We ran GGA-PBEsol on orthorhombic PdV in Pmma and found that its electron-phonon coupling constant λ is 0.658 and its electrons' mean free path at 300 K is 2.941 nm.
We ran r²SCAN on orthorhombic SnCu2La2 in Immm and found that its electron-phonon coupling constant λ is 0.562 and its electrons' mean free path at 300 K is 3.615 nm.
When orthorhombic AlV2 in Fmmm is calculated with r²SCAN, the electron-phonon coupling constant λ is 0.540 and the electrons' mean free path at 300 K is 4.370 nm.
When VP4 in C2/m is calculated with r²SCAN, the electron-phonon coupling constant λ is 0.237 and the electrons' mean free path at 300 K is 11.61 nm.
When monoclinic TiMoSiGe3 in C2 is calculated with r²SCAN, the electron-phonon coupling constant λ is 0.446 and the electrons' mean free path at 300 K is 4.886 nm.
When Ta2NbAl9 in Fmmm is calculated with r²SCAN (remark: doubtful), the electron-phonon coupling constant λ is 0.107 and the electrons' mean free path at 300 K is 37.24 nm.
We ran GGA-PBEsol on orthorhombic WTi in Imma and found that its electron-phonon coupling constant λ is 0.587 and its electrons' mean free path at 300 K is 3.808 nm.
When cubic AlSc3O in Pm-3m (using the Sc3GaO cell parameters) is calculated with r²SCAN, the electron-phonon coupling constant λ is 0.384 and the electrons' mean free path at 300 K is 4.878 nm.
When orthorhombic AlZnLa in Imm2 is calculated with r²SCAN (remark: doubtful), the electron-phonon coupling constant λ is 0.237 and the electrons' mean free path at 300 K is 8.943 nm.
We ran r²SCAN on cubic IrMoNbZr in F-43m and found that its electron-phonon coupling constant λ is 0.174 and its electrons' mean free path at 300 K is 20.32 nm.
We ran r²SCAN on monoclinic WTa2CN2 in Pm and found that its electron-phonon coupling constant λ is 0.150 and its electrons' mean free path at 300 K is 22.43 nm.
When L12 Pd3Y in Pm-3m is calculated with GGA-PBEsol, the electron-phonon coupling constant λ is 0.201 and the electrons' mean free path at 300 K is 18.26 nm.
When NbTa2Mo in F-43m is calculated with GGA-PBEsol, the electron-phonon coupling constant λ is 0.640 and the electrons' mean free path at 300 K is 5.619 nm.
Experiment gives Al (Fm-3m) an electron–phonon coupling constant of 0.42 (fcc, proximity tunnelling spectroscopy). When Al in Fm-3m is calculated with r²SCAN, the electron-phonon coupling constant λ is 0.373 and the electrons' mean free path at 300 K is 27.24 nm.
Experiment gives TaC (Fm-3m) an electron–phonon coupling constant of 0.65 (rock salt, powder, by McMillan's formula, specific heat and Tc with McMillan formula). We ran r²SCAN on rocksalt TaC (remark: doubtful) and found that its electron-phonon coupling constant λ is 0.983 and its electrons' mean free path at 300 K is 3.600 nm.
We ran GGA-PBEsol on orthorhombic Nb2Mo2CN3 in Pmm2 (using the Ta2Nb2CN3 cell parameters) and found that its electron-phonon coupling constant λ is 0.226 and its electrons' mean free path at 300 K is 10.73 nm.
When monoclinic W3Ti in P2/m is calculated with r²SCAN, the electron-phonon coupling constant λ is 0.454 and the electrons' mean free path at 300 K is 7.122 nm.
We ran r²SCAN on MoP2 in Cmc21 (+4.5% shear strain between [001] and [010]) (remark: doubtful) and found that its electron-phonon coupling constant λ is 0.179 and its electrons' mean free path at 300 K is 15.87 nm.
We ran r²SCAN on orthorhombic Al3Cu2ZnZr2Sc in Amm2 (remark: doubtful) and found that its electron-phonon coupling constant λ is 0.181 and its electrons' mean free path at 300 K is 8.197 nm.
We ran r²SCAN on orthorhombic Mo4TiNb in Cmm2 and found that its electron-phonon coupling constant λ is 0.644 and its electrons' mean free path at 300 K is 6.922 nm.
When cubic AuNbTi2 in Fm-3m is calculated with r²SCAN (remark: doubtful: two programs disagree under PBEsol), the electron-phonon coupling constant λ is 0.172.
We ran GGA-PBEsol on cubic RhTa3 in Pm-3n and found that its electron-phonon coupling constant λ is 0.309 and its electrons' mean free path at 300 K is 6.777 nm.
When NbW2RuC4 in Cmm2 is calculated with r²SCAN, the electron-phonon coupling constant λ is 0.257 and the electrons' mean free path at 300 K is 8.576 nm.
When IrPdCuGa in F-43m is calculated with r²SCAN, the electron-phonon coupling constant λ is 0.120 and the electrons' mean free path at 300 K is 31.19 nm.